Crystal  Symmetry  Case  Method  Remark  Result  measured
monoclinic Y2GeSiO7  Cm  neutral O vacancy (site 5 of 5), 33-atom supercell  GGA-PBE  -  mean outward shift of the defect site's first shell of neighbours -0.179 Å; largest shift of a host atom 0.182 Å  -
orthorhombic FeSb2  Pnnm  (010) facet, 9.8 Å slab  GGA-PBE  -  density of states within about 0.2 eV of the Fermi level 0.786 states/eV per atom; spin polarisation near the Fermi level -34.39 %; largest spin moment on one atom 2.010 μB  -
cubic TlNa3Te3  Pm-3m  -  GGA-PBE  -  density 4.333 g/cm³; mean distance to the nearest neighbour 3.156 Å; lattice constant a 6.312 Å; mean distance from Na to its 4 nearest neighbours 3.156 Å  -
trigonal InCuSSe  P3m1  (11-20) facet, 4.0 Å slab  MS2  -  electron affinity 3.90 eV  -
orthorhombic TiSi  Cmmm  (010) facet, 4.1 Å slab  PET-MAD-S 1.6 (machine-learned potential)  -  surface energy 1.25 J/m²  -
orthorhombic VNb2ScB4  Amm2  -  GGA-PBEsol  doubtful: it includes the strain energy of another functional's geometry  energy of formation -0.70 eV per atom  -
monoclinic In2TeSe  Cm  -  r2SCAN+D3(BJ)  -  volume 32.9 Å³ per atom  -
trigonal GaIn2Te4  P3m1  2D slab, layer count 2  PBE+D3(BJ)  -  mean distance to the nearest neighbour 2.778 Å; height between the outermost atoms 25.55 Å; mean spacing of the layers 14.30 Å  -
monoclinic Al6PAs3Sb2  Cm  neutral As vacancy (site 2 of 3), 36-atom supercell  GGA-PBE  doubtful: the moment doesn't fit the electron count, so bands are partly filled on this k-mesh  net spin moment of the cell 0.845 μB; largest spin moment on one atom 0.042 μB  -
zinc-blende GaAs  F-43m  -  GGA-PBE  doubtful: the gap is so narrow that the bands may be crossed or inverted  computed smallest direct gap 0.138 eV  band gap = 1.4 eV (zincblende)
tetragonal ZrHfGe2O8  I-4  Ga-for-Ge substitution (site 1 of 2), sublattice concentration 1/4  GGA-PBE  -  largest spin moment on one atom 0.097 μB  -
tetragonal MoGeSi  I4mm  (100) facet, 8.2 Å slab  PET-OMat-S (machine-learned potential)  -  surface energy 2.09 J/m²  -
PtNiGeSi  P21/m  (010) surface, 5.4 Å film  r²SCAN  -  density of states within about 0.2 eV of the Fermi level 0.549 states/eV per atom  -
tetragonal NiCo3Fe8Mn4  I4mm  -  SevenNet-l3i5 (machine-learned potential)  doubtful: it relaxed to a cell whose proportions differ from the given one's by over 8%  energy of formation -0.04 eV per atom  -
HfGe2  -  (001) slab, thickness ≈ 9 Å  GGA-PBE  -  density of states within about 0.2 eV of the Fermi level 0.316 states/eV per atom  -
monoclinic Y2SbNbO8  C2  -  GGA-PBE  -  computed band gap 2.62 eV  -
trigonal Ga2TeSe  P3m1  2D slab, layer count 3  PBE+D3  -  computed smallest direct gap 0.667 eV  GaTe0.5Se0.5 (alloy, monoclinic, C2/m): band gap = 1.8 eV (nanostructure, photoluminescence)
monoclinic FeNi  C2/m  (100) facet, 4.1 Å slab  r²SCAN  doubtful: differences from other cells or methods may come from unequal k-meshes, smearings or other settings  largest spin moment on one atom 3.026 μB  -
WIrO6  P4/mmm  neutral W-on-Ir antisite, 32-atom cell, from the pure elements  r²SCAN  doubtful  defect formation energy -7.06 eV  -
orthorhombic ZnHgCdTe3  Imm2  (010) facet, 9.0 Å slab  GGA-PBEsol  -  electron affinity 3.92 eV  -
CaF2-type NiSi2  -  (111) facet, 6.2 Å slab  r²SCAN  doubtful: it includes the strain energy of another functional's geometry  surface energy 1.16 J/m²  -
orthorhombic SnSiGe2O8  Immm  -  rigid-ion Morse (force field)  -  bulk modulus 259 GPa  -
SnGe3S2Te2  Pm  -  GGA-PBE  -  density 5.201 g/cm³; mean distance to the nearest neighbour 2.653 Å; lattice constant a 6.084 Å; lattice constant b 4.078 Å; lattice constant c 8.525 Å; β of the conventional cell 98.06 °  -
rhombohedral CoFeSi4  R-3m  -  r²SCAN  -  density of states within about 0.2 eV of the Fermi level 0.552 states/eV per atom  -